{"compound": "W2ReC3", "space_group": "P-6m2, hexagonal", "system": "(11-22) facet", "method": "r²SCAN", "workfunction [eV]": 4.48}
{"compound": "BiVO4", "space_group": "P21/c, monoclinic", "experiment": "BiVO4 (Pbcn): volume 13.44 Å³/atom (diffraction)", "method": "r2SCAN+U", "volume per atom [Å³ per atom]": 14.3}
{"compound": "Hf4Zr2Mo2ON", "space_group": "I4/mmm", "system": "(112) surface", "method": "r²SCAN", "workfunction [eV]": 3.55}
{"compound": "YCuZn12", "space_group": "Fm-3c, cubic", "system": "spin-orbit: if heavy", "method": "r²SCAN", "phonon-limited resistivity at room temperature along the most conductive direction (r2SCAN, with any spin-orbit correction) [μΩ·cm]": 16.95, "resistivity anisotropy ρ_max/ρ_min (r2SCAN, with any spin-orbit correction)": 1.00, "phonon-limited resistivity at 77 K from the Ziman formula (r2SCAN, including any spin-orbit correction) [μΩ·cm]": 3.04, "r2SCAN phonon-limited temperature coefficient of resistivity α at room temperature with any correction for spin-orbit coupling [% per K]": 0.354, "τ_Drude (300 K, r2SCAN, SOC-corrected where applicable) [fs]": 22.4, "Drude plasma energy at the r2SCAN level, with any correction for the spin-orbit interaction [eV]": 3.59}
{"compound": "BeAl4Te7", "space_group": "P21, monoclinic", "system": "(30-2) facet", "method": "r²SCAN", "E_surf [J/m²]": 0.36}
{"compound": "WNiB", "space_group": "Pnma, orthorhombic", "system": "gap: HSE06, wavelength: 365, period: 100, width: 30, height: 180", "method": "Meep, on r2SCAN", "ER of the wire-grid polarizer (WGP) at 365 nm [dB]": 45.5, "wire grid polarizer transmission (365 nm) [%]": 60}
{"compound": "Li2Y4Sc2N7", "space_group": "R-3m, rhombohedral", "method": "r²SCAN", "density [g/cm³]": 4.86, "energy relative to competing phases [meV per atom]": 97, "E_coh [eV per atom]": 5.70, "DOS at EF [per eV per atom]": 0.28}
{"compound": "TbSb2", "space_group": "Cmce, orthorhombic", "method": "r2SCAN+rVV10, harmonic", "RMS displacement of Sb along one axis at 298 K (r2SCAN+rVV10) [angstrom]": 0.089}